Simulation summary

With PBEsol, we obtain for As2TiW [Imm2] ((010) plane strained biaxially by -1%) a maximum first-shell As–neighbour separation r_max of 2.572 Å and an ε_⊥ (normal to the (010) plane) of 1.048 %.
Calculations on MoS4V [P-6m2] with LDA (VWN) yield a net magnetization of 0.0 μ_B/atom.
Calculations on AlBN2 [P-4m2] with r2SCAN yield a m_e* of 0.41 m0.
With HSE06@PBE, we obtain for CdI2-type hafnium(IV) sulfide (biaxially strained by +1.6% in the (0001) plane, cell otherwise fixed) a computed direct band gap of 2.865 eV.
Calculations on hcp elemental ruthenium (biaxially strained by -2.4% in the (10-10) plane, cell otherwise fixed) with GFN1-xTB (tight binding) yield a wavenumber of the lowest-lying optical phonon at the Brillouin zone centre (negative if imaginary) of 177.7 cm^-1.
Calculations on Co2Zr [Fd-3m] with PBE yield a V/N of 14 Å³/atom. Experiment gives Co2Zr (Fd-3m) a volume of 13.89 Å³/atom (diffraction).
With PBE, we obtain for Ag4BaO4Sr [C2] a mean distance d_avg of the 4 nearest atoms from the Ba site of 2.632 Å.
With HSE06@PBE, we obtain for HfZrO4 [I-4m2] a computed energy band gap of 6.0 eV.
Calculations on rock salt calcium monotelluride with PBE yield a density ρ of 4.251 g cm⁻³, a ⟨d_NN⟩ of 3.199 Å, a lattice constant a of 6.399 Å and a mean distance d_avg of the 6 nearest atoms from the Te site of 3.199 Å. Experimentally, it has a density of 4.33 g/cm³ (B1) and a = 6.345 Å (rocksalt).
With PBEsol, we obtain for Sc2AlN3 [C2/c] a harmonic mean of the directional hole effective masses of 0.398 m0.
Calculations on Heusler Co2SnTa with vdW-DF-C09 yield a V/N of 14 Å³/atom.
Calculations on Al3C5Ti3 [P63/mmc] with rev-vdW-DF2 yield a density of states within about 0.4 eV of the Fermi energy of 0.138 states/eV per atom.